DFT results

| Crystal | Space group | Case | Theory | Remark | Result | measured |
|---|---|---|---|---|---|---|
| Ti6ZnGa | Pm-3 | - | SOGGA | - | calculated bandgap 0.00 eV | - |
| N | C2/m | at 1.5 GPa | HLE16 | doubtful | orientationally averaged effective hole mass (harmonic average) 5.318 m_e | - |
| Al2NiCo | I4/mmm, No. 139 | - | PBEsol | - | density of electronic states g(E) within roughly 0.2 eV on either side of the Fermi level 0.691 states/eV per atom | - |
| AgNiGe2 | P21/m, No. 11 | - | PBEsol | without LO-TO splitting | maximum zone-center phonon frequency (no LO-TO splitting) 239 cm^-1 | - |
| C14H24N2NiO15P4 | C2/c, No. 15 | at 1.5 GPa | LDA | - | maximum local spin moment 1.517 Bohr magnetons | - |
| Mn2TiSe6 | P-3m1, No. 164 | at 3 GPa | rev-vdW-DF2 | - | net magnetization 0.58 μ_B/atom | - |
| Cu3AsS4 | Pm, No. 6 | - | r2SCAN | - | mean atomic volume 18.4 A^3/atom | Cu3AsS4 (Pmn21): volume = 18.37 Å³/atom (diffraction) |
| CsFe2P2 | I4/mmm | on the lattice of CsFe2As2 | PBEsol | - | C13 22.99 GPa; C33 52.04 GPa; C44 16.78 GPa; Poisson's ratio ν_H in the Hill approximation 0.200; isotropic aggregate V_P 3.516 km/s; transverse wave speed c_T in a polycrystalline solid 2.154 km/s | - |
| tetragonal ZrO2 | - | +1.5% shear strain between [100] and [001] | vdW-DF | - | E_strain 0.089 meV/atom; shear stress 0.182 GPa | - |
| MnTiO3 | R3c, No. 161 | at 5 GPa | rigid-ion Morse (force field) | - | mean atomic volume 10.5 A^3/atom | MnTiO3 (R-3) at ambient pressure: volume = 10.89 Å³/atom (diffraction) |
| LiNi2Mn | Fm-3m, No. 225 | - | PBEsol | - | avg. Fermi velocity v_F 2.893 10⁵ m/s; spin polarisation in the vicinity of the Fermi level 16.37 %; VRH shear modulus G 62.55 GPa; E_Hill 162.1 GPa; C11 173.3 GPa; C12 111.8 GPa | - |
| CsCuC2 | P4/mmm | - | PBEsol | - | softest optical mode frequency at q = 0 (negative if unstable) 27.04 cm^-1; absorption edge at α = 10 μm⁻¹ 2.226 eV; 589 nm reflectivity 17.20 %; refractive index at 589 nm 2.331; k at 589 nm 0.407; refractive index at 193 nm 1.682 | - |